Computed values

Within r2SCAN+rVV10, orthorhombic Y$_{2}$Sr$_{5}$O$_{8}$ (Cmcm) is found to have a bulk modulus of 107 GPa.

Within the study of doping limits (r2SCAN+rVV10, against HSE06's band edges), GeSi2 (C2221) is found to have a p-type doping limit above the valence-band top of -0.31 eV, a n-type doping limit below the conduction-band bottom of -0.89 eV and a higher doping limit of -0.31 eV.

Neutral Vac$_{O}$ in orthorhombic ordered K$_{0.5}$Na$_{0.5}$BTeO$_{5}$ (Pna2$_{1}$) was studied in r²SCAN, where its change of the net moment by a vacancy equals 0.00 μB.

Measurements on VF5 (Pnma) find a volume of 14.16 Å³/atom (diffraction). Within r2SCAN+rVV10, tetragonal VF$_{5}$ (vanadium pentafluoride) (P$\bar{4}$) is found to have a volume of 29.7 Å³/atom.

Experimentally, GeF2 (P212121) has a volume of 16.73 Å³/atom (diffraction). GeF2 (P212121) was studied in r2SCAN+rVV10, where its volume equals 15.2 Å³/atom.

Experiment gives ZrN (Fm-3m) a volume of 11.99 Å³/atom (diffraction). hexagonal ZrN (zirconium nitride) (P6$_{3}$/mmc) was studied in r²SCAN, where its volume equals 12.1 Å³/atom.

trigonal InMgCaSiSb (P3m1) was studied in r2SCANh, where its computed band gap equals 0.63 eV.

In the lab, NiLa2O4 (P42/ncm) shows an ordered moment of 1.7 μB (for Ni, roughly). tetragonal NiLa$_{2}$O$_{4}$ (P4$_{2}$/ncm) was studied in HSE, where its largest atomic moment equals 1.64 μB, its magnetisation equals 0.00 T and its lead of parallel spins over the best other order equals -113 meV per magnetic atom.

orthorhombic SnZnLiSbO$_{6}$ (Pnn2) was studied in r2SCAN+rVV10, where its density-of-states mass of the electrons equals 0.32 mₑ, its density-of-states mass of the holes equals 14.74 mₑ, its electrons' least distance to the next band, among the states near their edge equals 2.30 eV, its electron mass in the lightest direction equals 0.29 mₑ, its electron mass in the heaviest direction equals 0.38 mₑ and its distance from the electrons' edge to the other spin's equals 0.00 eV.

Neutral Vac$_{Ag}$ in triclinic In$_{3}$AgTe$_{2}$Se$_{3}$ (P1) (under silver-rich conditions) was studied in r2SCAN+rVV10, where its formation energy equals 1.00 eV.

BaMo2O5 (P2/m) was studied in r²SCAN, where its bulk modulus equals 193 GPa.

The (100) surface of Sc6Mg6ReAu11Sn12 (Pm) was studied in RPBE, where its adsorption energy of H by RPBE equals -0.13 eV, its adsorption energy of S by RPBE equals -0.94 eV and its adsorption energy of H less that of S by RPBE equals 0.81 eV.

Within HSE, orthorhombic W$_{2}$RbO$_{6}$ (Cmmm) is found to have a formation energy of -2.10 eV/atom.

cubic Mg$_{12}$As$_{3}$N$_{5}$ (Ia$\bar{3}$d) was studied in r2SCAN+rVV10, where its bulk modulus equals 78 GPa.

cubic Sn$_{7}$PbTe$_{8}$ (Fm$\bar{3}$m) was studied in r2SCAN+rVV10, where its volume equals 32.0 Å³/atom.

Within r2SCAN+rVV10, monoclinic ZnZr$_{5}$ScSb (C2) is found to have a volume of 22.2 Å³/atom.

Within r2SCAN+rVV10, monoclinic CoAgTe$_{4}$(001) (P2$_{1}$/c) is found to have a work function of 4.86 eV.

Within r²SCAN, neutral Vac$_{N}$ in trigonal Hf$_{5}$ScLi$_{13}$N$_{12}$ (P31m) (under nitrogen-rich conditions) is found to have a formation energy of 4.25 eV.

Within r²SCAN, neutral Vac$_{N}$ in tetragonal Be$_{7}$C$_{2}$N$_{2}$ (P$\bar{4}$m2) (under nitrogen-rich conditions) is found to have a formation energy of 5.53 eV.

Within r²SCAN, orthorhombic NbZnLi$_{5}$N$_{4}$ (Pmmn) is found to have a net magnetic moment of 0.00 μB/atom.

AgPt3F18 (R-3) was studied in r²SCAN, where its bulk modulus equals 10 GPa.

Ca2YRe2Co2Si4 (I-4m2) was studied in r2SCAN, with faces that a learned potential relaxed and DFT didn't, where its formation energy of a 5 nm particle, from slabs that a learned potential relaxed and DFT didn't equals -0.265 eV per atom.

orthorhombic RhTeBr (Pmmn) was studied in r2SCAN+rVV10, where its formation energy equals -0.50 eV/atom.

Within r²SCAN, orthorhombic CoTiB$_{3}$(131) (Cmcm) (nonmagnetic calculation) is found to have a work function of 4.80 eV.